First-principles data

Within r2SCAN, IrAu15Al32 (Im-3m) is found to have a heat of formation of -0.5 eV atom⁻¹.
The (100) surface plane of CuPd(HCO3)(NO3)3 (P21) was studied in r²SCAN+rVV10, where its E_ads of H2O (this calculation's functional) equals -0.64 eV.
Within r²SCAN+rVV10, LaY2O4 (R-3m) is found to have a bulk modulus K of 148 GPa.
CuAlS2 (Pna21) was studied in r²SCAN+rVV10, where its atomic volume equals 18 Å3/atom. In the lab, CuAlS2 (I-42d) shows a volume of 18.57 Å³/atom (diffraction).
Rh3Al2S (I4/mmm) was studied in r2SCAN, where its atomic volume equals 15 Å3/atom.
NaHf5S8 (P2/m) was studied in r2SCAN, where its total magnetic moment per atom equals 0.0 Bohr magnetons per atom.
Mg17OsS18 (Pmmm) was studied in r²SCAN+rVV10, where its modulus of rigidity equals 57 GPa and its elastic modulus equals 140 GPa.
Within r2SCAN, Sc4V6C9 (P2/m) is found to have an atomic volume of 11 Å3/atom.
Within the study of a defect (r²SCAN, against HSE06's band edges), nitrogen at the oxygen position in magnesium aluminium oxide (R3m) is found to have a ΔHf of the defect at EF = E_VBM + Eg/2 in its most favorable growth limit of 1.12 eV.
NaTi5O10 (P2/m) was studied in r2SCAN, where its atomic volume equals 12 Å3/atom.
Bi3Ga5O12 (P2) was studied in HSE06, where its theoretical bandgap equals 3.0 eV.
Within r2SCAN, KTa8C8 (I4/mmm) is found to have a total magnetic moment per atom of 0.0 Bohr magnetons per atom.
Li2Ge3Te2O13 (P-3) was studied in the study of doping limits (r²SCAN, against HSE06's band edges), where its p-type doping limit above the VBM equals 2.26 eV and its n-type pinning energy below the CBM equals 0.75 eV.
Within r2SCAN, the (101) surface of CaAu5Al (I-4m2) is found to have a specific surface energy of 1.0 J/m².
The (-111) surface plane of Cu11Au7Si2 (P1) was studied in r2SCAN, where its specific surface energy equals 1.2 J/m².
Within PBEsol, LaY5W4Sb2O24 (P2) is found to have a total magnetic moment per atom of 0.0 Bohr magnetons per atom.